First-principles data

According to r2SCAN, ordered Ga0.75Al0.25P in I-42m has an electronic permittivity of 8.79.
According to B3LYP, K2NiF4-type PbBa2O4 has an electronic permittivity of 4.36, a lowest optical vibration at Γ of 64 cm⁻¹ and a highest vibration at Γ, with the longitudinal shift of 596 cm⁻¹.
At the HSEsol level, SnMg3Cs2P4 in Cm shows an electronic permittivity of 6.52, a lowest optical vibration at Γ of 45 cm⁻¹ and a highest vibration at Γ, with the longitudinal shift of 389 cm⁻¹.
According to HSE06, monoclinic Li2SO4 has an electronic permittivity of 2.13, a lowest optical vibration at Γ of 79 cm⁻¹ and a highest vibration at Γ, with the longitudinal shift of 1252 cm⁻¹.
According to r2SCAN, monoclinic Al2Y4O9 has an electronic permittivity of 3.43, a lowest optical vibration at Γ of 75 cm⁻¹ and a highest vibration at Γ, with the longitudinal shift of 916 cm⁻¹.
At the r2SCAN level, Ga2ZnS4 in P-42m shows an electronic permittivity of 5.55, a lowest optical vibration at Γ of 99 cm⁻¹, a highest vibration at Γ, with the longitudinal shift of 391 cm⁻¹ and a mean frequency of the polar vibrations of 205 cm⁻¹.
According to HSE06, TaNaN2 in Cm has an electronic permittivity of 6.86, a lowest optical vibration at Γ of -19 cm⁻¹ and a highest vibration at Γ, with the longitudinal shift of 718 cm⁻¹.
At the r2SCANh level, rhombohedral perovskite AlLaO3 shows an electronic permittivity of 4.21, a lowest optical vibration at Γ of 41 cm⁻¹ and a highest vibration at Γ, with the longitudinal shift of 778 cm⁻¹. As measured, it has an electronic permittivity of 4.51 (perovskite, single crystal, FTIR reflectivity with factorized TO-LO fit).
According to PBE0, Al6Ca2O11 in Pnnm has an electronic permittivity of 2.81, a lowest optical vibration at Γ of 50 cm⁻¹ and a highest vibration at Γ, with the longitudinal shift of 982 cm⁻¹.
According to HSE06, on the structure from r2SCAN+U, Fe3CrV4O16 in P2/m has an electronic permittivity of 4.71.
According to r2SCAN0, HfZn2O4 in P4122 has an electronic permittivity of 3.69, a lowest optical vibration at Γ of 63 cm⁻¹ and a highest vibration at Γ, with the longitudinal shift of 713 cm⁻¹.
At the r2SCAN level, InVO4 in Cmcm shows an electronic permittivity of 3.86, a lowest optical vibration at Γ of 108 cm⁻¹ and a highest vibration at Γ, with the longitudinal shift of 1008 cm⁻¹.
At the r2SCAN level, CaMg3C4O12 in R32 shows an electronic permittivity of 2.64, a lowest optical vibration at Γ of 62 cm⁻¹, a highest vibration at Γ, with the longitudinal shift of 1622 cm⁻¹ and a mean frequency of the polar vibrations of 116 cm⁻¹.
At the r2SCAN level, MgCu2SiSe2S2 in Pmn21 shows an electronic permittivity of 6.53, a lowest optical vibration at Γ of 48 cm⁻¹, a highest vibration at Γ, with the longitudinal shift of 500 cm⁻¹ and a polar coupling factor 1/ε∞ − 1/ε0 of 0.0368.
According to r2SCANh, hexagonal perovskite Nb4Ba5O15 has an electronic permittivity of 4.43, a lowest optical vibration at Γ of 67 cm⁻¹ and a highest vibration at Γ, with the longitudinal shift of 872 cm⁻¹.
According to HSE06, on the structure from r2SCAN+rVV10, MnGa2Se4 in I-4 has an electronic permittivity of 6.23.
According to r2SCAN, MgCu2SiTeSe3 in Cm has an electronic permittivity of 7.74, a lowest optical vibration at Γ of 57 cm⁻¹, a highest vibration at Γ, with the longitudinal shift of 414 cm⁻¹ and a polar coupling factor 1/ε∞ − 1/ε0 of 0.0270.
At the PBE0 level, AgF in Pm-3m shows an electronic permittivity of 3.75, a lowest optical vibration at Γ of 124 cm⁻¹ and a highest vibration at Γ, with the longitudinal shift of 282 cm⁻¹. Measurements on AgF (rock salt, Fm-3m) find an electronic permittivity of 2.9.
At the HSE06 level, Ti2Si2O7 in C2/m shows an electronic permittivity of 3.40, a lowest optical vibration at Γ of 152 cm⁻¹ and a highest vibration at Γ, with the longitudinal shift of 1251 cm⁻¹.
According to r2SCANh, MoZrO5 in Pnma has an electronic permittivity of 3.72 and a lowest optical vibration at Γ of 40 cm⁻¹.
At the HSEsol level, MgZn3Te4 in I-42m shows an electronic permittivity of 6.76, a lowest optical vibration at Γ of 56 cm⁻¹ and a highest vibration at Γ, with the longitudinal shift of 277 cm⁻¹.
At the r2SCAN level, SbSiTe3 in R-3 shows an electronic permittivity of 15.65.
At the r2SCAN level, Ag2SO3 in P21/c shows an electronic permittivity of 4.25, a lowest optical vibration at Γ of 42 cm⁻¹ and a highest vibration at Γ, with the longitudinal shift of 1037 cm⁻¹.
At the r2SCANh level, Tl3TaO4 in Imm2 shows an electronic permittivity of 4.44, a lowest optical vibration at Γ of 20 cm⁻¹ and a highest vibration at Γ, with the longitudinal shift of 865 cm⁻¹.
At the r2SCAN level, SrScO4B in Pnma shows an electronic permittivity of 3.31, a lowest optical vibration at Γ of 59 cm⁻¹ and a highest vibration at Γ, with the longitudinal shift of 1376 cm⁻¹.
At the r2SCAN0 level, TaAlO4 in C2/m shows an electronic permittivity of 3.38, a lowest optical vibration at Γ of 100 cm⁻¹ and a highest vibration at Γ, with the longitudinal shift of 1091 cm⁻¹.
According to HSE06, Al2Sr3O6 in P1 has an electronic permittivity of 2.68, a lowest optical vibration at Γ of 78 cm⁻¹ and a highest vibration at Γ, with the longitudinal shift of 924 cm⁻¹.
At the HSE06 level, Ta2Ba4O9 in C2/c shows an electronic permittivity of 3.75, a lowest optical vibration at Γ of 26 cm⁻¹ and a highest vibration at Γ, with the longitudinal shift of 833 cm⁻¹.
At the HSE06, on the structure from r2SCAN+U level, Ho3WO7 in C2221 shows an electronic permittivity of 4.22.
At the r2SCANh level, P2Te3O11 in P21/c shows an electronic permittivity of 3.58, a lowest optical vibration at Γ of 48 cm⁻¹ and a highest vibration at Γ, with the longitudinal shift of 1196 cm⁻¹.
According to r2SCANh, HoAgS2 in P43212 has an electronic permittivity of 6.17, a lowest optical vibration at Γ of 18 cm⁻¹ and a highest vibration at Γ, with the longitudinal shift of 338 cm⁻¹.
According to r2SCANh, Sr2B2O5 in P21/c has an electronic permittivity of 2.66, a lowest optical vibration at Γ of 62 cm⁻¹ and a highest vibration at Γ, with the longitudinal shift of 1510 cm⁻¹.